At the Boltzmann equation in r2SCAN level, ordered Mg₀.₂Zn₀.₈Se [I4̄, #82] (temperature: 300, grain: 20) shows a BTE-calculated mean phonon thermal conductivity κph at 300 K using the r²SCAN functional of 12.88 W m⁻¹ K⁻¹, a smallest principal value of the lattice thermal conductivity tensor at 300 K from the Boltzmann transport equation with r²SCAN of 12.21 W m⁻¹ K⁻¹, a lattice thermal conductivity anisotropy ratio κ_max/κ_min at 300 K (BTE, r2SCAN) of 1.08, a mean relative phonon linewidth at 300 K (BTE, r2SCAN) of 0.90 %, an off-diagonal fraction κOD/κL at 300 K (BTE, r2SCAN) of 1.00 % and a mean phonon thermal conductivity κph at 300 K and 20 nm grain size calculated with the r2SCAN functional of 2.65 W m⁻¹ K⁻¹.
According to DFT (r2SCAN), Sr(NO₃)₂(111) [Pa3̄, #205] has an ionization potential of 7.96 eV.
At the r2SCAN with the gap of HSE06, with independent particles level, antifluorite K2O [Fm-3m] shows an imaginary part of the film's refractive index at 193 nm of 0.01 and a thin-film refractive index (n) at λ = 193 nm of 1.55.
At the DFT (r2SCAN) level, ordered Sn₀.₇₅Ge₀.₂₅O₂ [P3₂21, #154] shows a volume of 15.8 Å³/atom.
According to DFT (r2SCAN), Sc₄ZnAl₃ [Im3̄m, #229] has a volume of 19.1 Å³/atom.
According to Eliashberg theory (on r2SCAN's linear response, with PBEsol's spin-orbit correction), W₂Si [I4/mcm, #140] (spin-orbit: if heavy) has a superconducting critical temperature Tc (isotropic Migdal–Eliashberg, r2SCAN, with any spin–orbit coupling correction) of 2.7 K, an anisotropic Migdal–Eliashberg critical temperature Tc (r²SCAN, SOC-corrected where applicable) of 2.8 K, an electron-phonon coupling strength of 0.59, a logarithmic average phonon frequency ω_log of 16.7 meV, a r2SCAN electronic specific heat coefficient γ, including any spin-orbit correction of 6.00 mJ/(mol K²) and a clean-limit London penetration depth (r2SCAN, with any spin-orbit correction) of 46 nm.
According to DFT (r2SCAN), Sc2SbTe [R-3m] has a heat of formation of -1.23 eV atom⁻¹.
According to phonons alone in PBEsol, with the spins held in order, at 300 K, Co3Pt7 [C2/m] has a phonon-limited electron mean free path at 300 K of 12.0 nm and a resistivity due to electron-phonon scattering at 300 K of 12.14 μΩ-cm.
According to DFT (PBEsol), SrZr4Te8 [C2/m] has a heat of formation of -1.00 eV atom⁻¹.
According to AMSET (on r2SCAN's bands), PbBrCl [Pnma, #62] has a μn (photodiode) of 1.5 cm²/Vs and a mobility μp of holes in the photodiode material of 1.7 cm²/Vs.
According to DFT (r2SCAN), Li₂SiO₃ [Cmc2₁, #36] has a modulus of elasticity in shear of 55 GPa and an elastic modulus (E) of 135 GPa.
According to DFT (r2SCAN), SrSeO₄ [P2₁/c, #14] has a theoretical density of 4.38 g cm⁻³, a decomposition energy (negative if stable) of -141 meV per atom and an E_coh per atom of 4.47 eV atom⁻¹. Experiment gives SrSeO4 (P21/c) a density of 4.25 g/cm³.
According to DFT (r2SCAN), Ti₃TaCo₈(0001) [R3m, #160] has a surface energy per unit area of 2.65 J/m².
At the DFT (r2SCAN) level, Lu₂InC [P6₃/mmc, #194] shows a net spin moment of 0.00 μ_B/atom.
At the hybrid DFT (HSE06) level, KBa₄Sb₃O [I4/mcm, #140] shows a calculated band-gap energy of 1.63 eV.
According to DD-r2SCANH with spin-orbit coupling, YAgTe₂ [P4̄2₁m, #113] has a DD-r²SCANH Eg(min. direct) − Eg(fundamental) of 0.02 eV.
At the DFT (r2SCAN) level, Ba₃HfTa₄O₁₅ [Pc, #7] shows a bulk modulus B0 of 163 GPa.
At the r2SCAN, from the optical spectrum level, Tm₆Ni₂Ge [Immm, #71] shows an intraband plasma energy ħω_p of 1.76 eV.
At the DFT (r2SCAN) level, YTa₃O₉(101) [P2₁/m, #11] (remark: may be polar) shows a surface energy per unit area of 2.01 J/m².
At the r2SCAN's bands fitted to HSE06's (with spin-orbit coupling) level, Cd₃Te₂S [P3m1, #156] shows a band-gap energy of the bands employed, from HSE06 with spin-orbit coupling (SOC) of 0.70 eV.
At the r2SCAN+rVV10 level, RhPt3Bi8 [P2/m] shows a net spin moment of 0.00 μ_B/atom.
At the DFT (r2SCAN) level, Na₆Ge₂S₇ [C2/c, #15] shows a volume of 23.0 Å³/atom. In the lab, Na6Ge2S7 (C2/c) shows a volume of 23.06 Å³/atom (diffraction).
According to DFT (r2SCAN), Th₂C₂Te [C2/c, #15] has a theoretical density of 9.33 g cm⁻³, a decomposition energy (negative if stable) of -110 meV per atom, an E_coh per atom of 6.79 eV atom⁻¹ and a density of states at the Fermi level of 0.24 per eV per atom.
According to r2SCAN+rVV10, from the Fermi surface, BaBi₂ [P2₁/m, #11] has a mean plasma frequency of 1.43 eV.
At the hybrid DFT (HSE06) level, Bi₂Te₂O₇ [C2/m, #12] shows an optical permittivity ε_opt of 4.17, a wavenumber of the lowest optical phonon at the Γ point of -51 cm⁻¹ and a highest zone-centre phonon wavenumber with the longitudinal-optical (LO) correction of 783 cm⁻¹.
At the r2SCAN+rVV10 level, Lu₃NiRhIn₄ [P6̄, #174] shows a volume of 20.7 Å³/atom.
At the HSE06+D3 level, hexagonal Sm(OH)₃ (remark: 4f levels left out) shows a calculated smallest valence-to-conduction band separation at the same k-point of 5.55 eV.
At the DFT (r2SCAN) level, Sc₂AsS [R3̄m, #166] shows a theoretical density of 4.27 g cm⁻³, a decomposition energy (negative if stable) of 6 meV per atom, an E_coh per atom of 5.34 eV atom⁻¹ and a density of states at the Fermi level of 0.37 per eV per atom.
According to Boltzmann equation in r2SCAN, β-NaFeO2-type LiGaS₂ has an off-diagonal fraction κOD/κL at 300 K (BTE, r2SCAN) of 1.24 %, a lattice thermal conductivity anisotropy ratio κ_max/κ_min at 300 K (BTE, r2SCAN) of 1.26, a smallest principal value of the lattice thermal conductivity tensor at 300 K from the Boltzmann transport equation with r²SCAN of 10.71 W m⁻¹ K⁻¹, a mean relative phonon linewidth at 300 K (BTE, r2SCAN) of 0.88 % and a mean phonon thermal conductivity at 300 K calculated with the r2SCAN functional of 12.0 W m⁻¹ K⁻¹. Experimentally, it has a thermal conductivity of 9.11 W/(m K) (along b, at 296.7 K, by the laser flash method, on a single crystal).
At the r2SCAN+rVV10 level, Rb₂Cd₅As₄ [Cmcm, #63] shows a theoretical density of 5.84 g cm⁻³, a decomposition energy (negative if stable) of -13 meV per atom and an E_coh per atom of 2.27 eV atom⁻¹.
According to DFT (r2SCAN), PrGeO(011̄2) [R3̄m, #166] has a surface energy per unit area of 0.94 J/m².
According to Boltzmann equation in the hybrid HSE06, MgBeTe₂ [I4̄2d, #122] has a κC/(κP + κC) at 300 K (phonon BTE, HSE06) of 0.62 %, a lattice thermal conductivity anisotropy ratio κ_max/κ_min at 300 K (BTE, HSE06) of 1.15, a smallest eigenvalue of κ_lat (HSE06, phonon BTE, T = 300 K) of 14.78 W m⁻¹ K⁻¹, a mean relative phonon linewidth at 300 K (BTE, HSE06) of 0.45 %, an average κL at 300 K (HSE06, BTE) of 16.24 W m⁻¹ K⁻¹ and an average lattice thermal conductivity at 300 K for a grain size of 20 nm (HSE06) of 3.09 W m⁻¹ K⁻¹.